Calculated properties

PBEsol gives SrAg$_2$SiS$_4$ (space group I222, #23) (remark: doubtful) an average high-frequency dielectric constant of 6.920 and a directionally averaged long-wavelength refractive index of 2.631. r2SCAN+D3(BJ) gives Y2ScNa3O6 (space group C2/m) an average high-frequency dielectric constant of 3.426 and a directionally averaged long-wavelength refractive index of 1.851. PBEsol gives La$_2$TaNbO$_8$ (space group Cm, #8) an average high-frequency dielectric constant of 5.356 and a directionally averaged long-wavelength refractive index of 2.314. PBEsol predicts that CdZnTe$_2$ (space group Pmc2$_1$, #26) (remark: doubtful) has an average high-frequency dielectric constant of 8.757 and a directionally averaged long-wavelength refractive index of 2.959. PBEsol gives La$_2$CF$_2$ (space group P$\bar{3}$m1, #164) (remark: doubtful) an average high-frequency dielectric constant of 7.796, an average lattice thermal conductivity at room temperature of 2.446 W m⁻¹ K⁻¹, a lattice thermal conductivity perpendicular to the c axis at room temperature of 2.711 W m⁻¹ K⁻¹, a phonon thermal conductivity along the c-axis at room temperature of 1.914 W m⁻¹ K⁻¹, a Tr(κ$_L$)/3 at room temperature with zero isotopic mass variance of 2.446 W m⁻¹ K⁻¹ and a directionally averaged long-wavelength refractive index of 2.792. PBEsol gives TiSiC$_2$ (space group P3m1, #156) (remark: doubtful) an average high-frequency dielectric constant of 14.06 and a directionally averaged long-wavelength refractive index of 3.750. r2SCAN gives Zn$_5$S$_4$Te (space group Imm2, #44) an average high-frequency dielectric constant of 5.987 and a directionally averaged long-wavelength refractive index of 2.447. r2SCAN+D3(BJ) predicts that beta-Si$_3$N$_4$ has an average high-frequency dielectric constant of 4.005, a directionally averaged long-wavelength refractive index of 2.001 and a birefringence (n$_e$ − n$_o$) of 0.021. In experiments on it, the electronic permittivity is 4 and the refractive index is 2.02 (β, single crystal, at 589 nm, in the basal plane, immersion).